Calculated properties

the mercury thallium oxide HgTl$_2$O (R3m) was studied in DFT-r2SCAN, where its bulk modulus K equals 21 GPa. Within DFT-r2SCAN, intermetallic NbIr$_2$ (I4$_1$/amd) is found to have a formation enthalpy of -0.6 eV atom⁻¹. the zinc oxide ZnO$_2$ (Pa$\bar{3}$) was studied in DFT-r2SCAN, where its r2SCAN Boltzmann-transport lattice thermal conductivity κ$_l$ along the best-conducting direction at 300 K equals 12.86 W/mK. Within HSE06+D3, Ga4SnSb2Se (I-42m) is found to have a formation enthalpy of -0.2 eV atom⁻¹. Within DFT-r2SCAN, intermetallic Mn$_7$Pt$_9$ (I4/mmm) is found to have a mean atomic volume of 15 Å³/atom. intermetallic NaAg$_3$Al$_2$(11$\bar{2}$1) surface (P6/mmm) was studied in DFT-r2SCAN, where its work function equals 4.1 eV. the potassium dysprosium chloride K$_2$DyCl$_5$ (Pnma) was studied in r2SCAN+rVV10, where its mean atomic volume equals 26 Å³/atom. SrBi4Ti4O15 (I4/mmm) was studied in DFT-HSE06, where its formation enthalpy equals -2.3 eV atom⁻¹. Within DFT-r2SCAN, intermetallic Na$_8$Sr (I4/mmm) is found to have an electrical resistivity of a square nanowire 8 nm wide at 300 K (r2SCAN, with any SOC correction) of 28.4 μΩ-cm, a τ$_{Drude}$ (300 K, r2SCAN, SOC-corrected where applicable) of 28.7 fs, a r2SCAN Ziman electron-phonon resistivity at 77 K, SOC-corrected where applicable of 1.55 μΩ-cm, a Drude plasma energy at the r2SCAN level, with any correction for the spin-orbit interaction of 4.78 eV, a relative increase in electron-phonon resistivity with temperature at 300 K in r²SCAN (spin-orbit correction included, if any) of 0.344 % per K and a ρ$_{max}$/ρ$_{min}$ over crystal directions of 1.37. ordered Bi$_2$Te$_{1.5}$Se$_{1.5}$ (R3m) was studied in r2SCAN's bands fitted to HSE06's (with spin-orbit coupling), where its band-gap energy of the bands employed, from HSE06 with spin-orbit coupling (SOC) equals 0.23 eV. intermetallic CoZnGa (Pmmm) was studied in DFT-r2SCAN, where its max. atomic moment equals 1.05 Bohr magnetons, its saturation magnetization equals 0.00 T, its absolute DOS spin polarization at E$_F$ equals 0.00 % and its energy by which FM order is favored over the best competing order equals -36 meV per magnetic atom. the silver zinc gallium sulfide AgZn$_2$GaS$_4$ (I$\bar{4}$) was studied in r2SCAN+rVV10, where its rigidity modulus equals 27 GPa and its elastic modulus (E) equals 73 GPa. ordered Mg$_{0.125}$Hg$_{0.875}$Te (F$\bar{4}$3m) was studied in r2SCAN with spin-orbit coupling, where its signed inversion gap at the r2SCAN level (positive if normal, negative if inverted) equals -0.36 eV. olivine-type Mg$_2$GeSe$_4$ was studied in Boltzmann equation in r2SCAN, where its fractional contribution of intermode tunnelling to κ$_{ph}$ at T = 300 K from the phonon Boltzmann equation in r2SCAN equals 8.75 %, its max/min LTC anisotropy at 300 K (DFT-r2SCAN + BTE) equals 1.97, its minimum over directions of the lattice thermal conductivity κ$_l$ at 300 K from r2SCAN Boltzmann transport equals 1.90 W/mK, its mean ratio of phonon line width to phonon frequency at 300 K (DFT-BTE, r2SCAN) equals 2.42 % and its average κ$_L$ at 300 K (BTE, r2SCAN) equals 2.75 W/mK. Within DFT-r2SCAN, the (10$\bar{1}$4) surface plane of scandium hafnium nitride ScHfN$_2$ (R$\bar{3}$m) is found to have a work function of 1.9 eV. inverse trirutile Cr2WO6 (P42/mnm) (temperature: 300) was studied in DFT-PBEsol, where its relative contribution of four-phonon processes to the scattering of heat-carrying modes at 300 K, from the Boltzmann transport equation with the PBEsol functional equals 2.9 % and its phonon mean free path at 50% cumulative lattice thermal conductivity at 300 K (BTE, PBEsol) equals 133.8 nm. chalcopyrite MgSiAs$_2$ was studied in DFT-HSE06, where its theoretical E$_g$^dir equals 1.82 eV, its theoretical band gap with SOC equals 1.77 eV, its volumetric mass density equals 3.59 g/cm³ and its ΔE vs. competing phases equals -13 meV/atom. Experiment gives it an optical gap of 1.83 eV (at an unstated temperature) and a band gap of 1.83 eV. D022 Al$_3$Ta was studied in DFT-r2SCAN, where its formation enthalpy equals -0.4 eV atom⁻¹. In the lab, it shows a formation enthalpy of -26.1 kcal/mol (298 K). Within DFT-HSE06, calcite LuBO$_3$ is found to have a mean atomic volume of 11 Å³/atom. Measurements on it find a volume of 11.31 Å³/atom (diffraction). Within DFT-HSE06, the cadmium beryllium sulfide CdBe$_3$S$_4$ (R3m) is found to have a theoretical E$_{gap}$ of 2.9 eV. inverse spinel SnZn$_2$O$_4$ (P4$_1$22) (temperature: 600, bands: hse06, carriers: holes, doping: 19) was studied in strained cells' stresses (r2SCAN+rVV10), where its input longitudinal modulus for the AMSET calculation equals 255 GPa. Within DFT-r2SCAN, Ag5Zn4Al (P4/mmm) is found to have an rms electron velocity at the Fermi level of 13.55 10⁵ m/s, an ω$_p$,a of 8.45 eV, a plasma energy along the b direction of 8.45 eV and a plasma frequency for light polarized along c of 7.61 eV. Within DFT-r2SCAN, Cr2TiTe4 (C2/m) is found to have a bulk modulus K of 55 GPa. the hafnium titanium carbide HfTi$_2$C$_3$ (P$\bar{3}$m1) was studied in DFT-r2SCAN, where its bulk modulus K equals 253 GPa. the scandium iron boride ScFeB$_4$ (Pbam) was studied in DFT-r2SCAN, where its rigidity modulus equals 208 GPa and its elastic modulus (E) equals 484 GPa. Within DFT-PBEsol, intermetallic Pt$_4$Ag$_7$ (Cm) is found to have a theoretical E$_{gap}$ of 0.0 eV. Within DFT-HSE06, the holmium telluride Ho$_2$Te$_3$ (Fddd) is found to have a BTE-calculated a-axis lattice thermal conductivity κ$_L$ at T = 300 K at the HSE06 level of 1.97 W/mK, a lattice contribution to the thermal conductivity along b at 300 K (Boltzmann transport, HSE06 hybrid functional) of 2.25 W/mK, a BTE-predicted c-direction phonon thermal conductivity κ$_{ph}$ at 300 K in HSE06 of 2.04 W/mK, a phonon MFP at 50% of cumulative κ$_L$ at 300 K from the HSE06 Boltzmann transport equation of 67.5 nm, an orientation-averaged phonon thermal conductivity at 300 K excluding phonon-isotope scattering (BTE with the HSE06 hybrid functional) of 2.09 W/mK and a proportion of heat-carrying phonon scattering due to 4-phonon interactions at 300 K (Peierls-Boltzmann equation, HSE06 hybrid functional) of 5.5 %. CrP$_2$O$_7$ (P2$_1$) was studied in DFT-r2SCAN, where its magnetic moment per atom equals 0.2 μ_B/atom. Within TASK, the hafnium tungsten nitride Hf$_3$WN$_6$ (Cmc2$_1$) is found to have a theoretical TASK band gap indirectness (E$_{dir}$ − E$_g$) of 0.29 eV. WNa$_3$O$_3$F$_3$ (R3) was studied in DFT-HSE06, where its formation enthalpy equals -2.6 eV atom⁻¹. Within DFT-r2SCAN, HoAsO4 (I41/amd) is found to have a bulk modulus K of 148 GPa. CuVF6 (P-1) was studied in DFT-HSE06, where its theoretical E$_g$^dir equals 3.41 eV.